DFT results

Task: estimate the PET-MAD-S 1.6+D3(BJ) (machine-learned potential) result for NaAlH4 (sodium alanate) [Cmcm].
Answer: lowest optical-branch frequency at the BZ center (negative for an imaginary mode) 46.24 1/cm

Task: estimate the PBEsol result for Al2GaScInN5 [Cm].
Answer: lowest optical-branch frequency at the BZ center (negative for an imaginary mode) 100.4 1/cm, direction-averaged optical dielectric constant 6.011 and n_avg (long-wavelength limit, mean over directions) 2.452

Task: estimate the PBEsol result for InAgAuPt [P42/mmc].
Answer: ρ(300 K) 9 μΩ·cm

Q: What does vdW-DF2 give for Cs2LaBiTe4 [P2/m] (remark: doubtful: it includes the strain energy of another functional's geometry)?
A: The formation energy from the elements is -1.2 eV atom⁻¹.

Q: What does PBEsol give for GaB3Sb2As2 [Cm]?
A: The volume is 18 Å³ per atom.

Q: What does LDA give for AuCN [R3m] (remark: doubtful: it relaxed to a cell whose proportions differ from the given one's by over 8%; without LO-TO splitting)?
A: The top zone-centre optical mode is 2215 1/cm.
In the lab, AuCN (P6mm) shows a highest zone-centre phonon of 2236 cm⁻¹ (powder, infrared spectroscopy).

Task: estimate the PBEsol result for WScN3 [Pm] (remark: doubtful).
Answer: isotropic average of the lattice thermal conductivity tensor at 300 K 16.66 W m⁻¹ K⁻¹ and average lattice thermal conductivity of the isotopically pure crystal at 300 K 16.72 W m⁻¹ K⁻¹

Q: What does EAM (force field) give for Au (gold) [Fm-3m] (uniaxially strained by +3% along [110], zero transverse strain)?
A: The E_strain is 8.726 meV/atom and the σ (uniaxial, tension positive) is 4.899 GPa.

Q: What does PET-MAD-S 1.6 (machine-learned potential) give for AuPtRhSc [Pmmm] (remark: without LO-TO splitting)?
A: The top zone-centre optical mode is 228 1/cm.

Q: What does r2SCAN give for Mn3PdB2 [Fmm2] (remark: without LO-TO splitting)?
A: The top zone-centre optical mode is 462 1/cm.

Q: What does DD-PBE0 give for N (nitrogen) [P63/mmc]?
A: The theoretical band gap E_g is 14.5 eV.
Measurements on N2 (Pa-3) find an optical gap of 8.5 eV (film, 6 K, VUV absorption).

Task: estimate the HSE06+D3(BJ) result for TaCsOI3Br [P1] (remark: without LO-TO splitting).
Answer: top zone-centre optical mode 615 1/cm